Computed values

Q: What does DFT (PBE) give for quartz (SiO$_{2}$) [P3$_{2}$21] (+1% biaxial strain in the (0001) plane, other dimensions held)?
A: The calculated minimum direct energy gap is 5.888 eV.
As measured, unstrained SiO2 (P42/mnm) has an optical gap of 8.75 eV (single crystal, 290 K, optical absorption threshold).

Q: What does DFT (PBEsol) give for SbScS$_{3}$ [R3c] (at 0.5 GPa)?
A: The calculated minimum direct energy gap is 1.388 eV.

Task: estimate the HSE06 hybrid DFT result for PbCdSTe [R3m].
Answer: calculated minimum direct energy gap 1.451 eV

Q: What does DFT (PBEsol) give for SrGa2P2 [P63/mmc]?
A: The calculated minimum direct energy gap is 0.268 eV.

Task: estimate the PBE0@PBE result for MgZnSn2O6 [R3] (-0.75% biaxial strain in the (0001) plane).
Answer: calculated minimum direct energy gap 4.728 eV

Q: What does HSE06@PBE give for α-Cs$_{3}$Sb$_{2}$Cl$_{9}$ [P321] (at 2 GPa)?
A: The calculated minimum direct energy gap is 2.725 eV.
In experiments on Cs3Sb2Cl9 (orthorhombic beta phase, Pnma) at ambient pressure, the optical gap is 2.98 eV (UV-vis diffuse reflectance).

Task: estimate the SCAN result for ZrGeSi$_{2}$O$_{8}$ [P3m1].
Answer: calculated minimum direct energy gap 4.743 eV

Task: estimate the r2SCAN meta-GGA result for MgCd$_{2}$Te$_{3}$ [I$\bar{4}$m2].
Answer: calculated minimum direct energy gap 1.694 eV

Task: estimate the DFT (PBEsol) result for Al$_{2}$YScN$_{4}$ [P2/m] (-4.5% biaxial strain in the (010) plane, other dimensions held).
Answer: calculated minimum direct energy gap 0.315 eV

Task: estimate the HSE06 hybrid DFT result for ScKPBr [R3m].
Answer: calculated minimum direct energy gap 3.131 eV

Task: estimate the DFT (PBE) result for brookite (TiO$_{2}$) (-2% uniaxial strain along [001]).
Answer: calculated minimum direct energy gap 2.309 eV
In experiments on unstrained TiO2 (brookite, Pbca), the band gap is 3.1 eV.

Task: estimate the GW (G0W0@PBE) result for alpha-CaF$_{2}$ (-0.5% biaxial strain in the (111) plane).
Answer: calculated minimum direct energy gap 11.27 eV
When unstrained CaF2 (Fm-3m) is measured, the smallest direct gap is 12.1 eV (far-UV reflectance).

Q: What does DFT-LDA give for NiO$_{2}$ [Fd$\bar{3}$m] (-3% biaxial strain in the (001) plane)?
A: The calculated minimum direct energy gap is 1.072 eV.

Task: estimate the revTPSS result for YIn$_{2}$ScN$_{4}$ [C2/m].
Answer: calculated minimum direct energy gap 1.981 eV

Q: What does RPBE give for Cd$_{2}$GeSiO$_{6}$ [R3]?
A: The calculated minimum direct energy gap is 2.280 eV.

Q: What does DFT-LDA give for SiSe2 [P6222]?
A: The calculated minimum direct energy gap is 0.667 eV.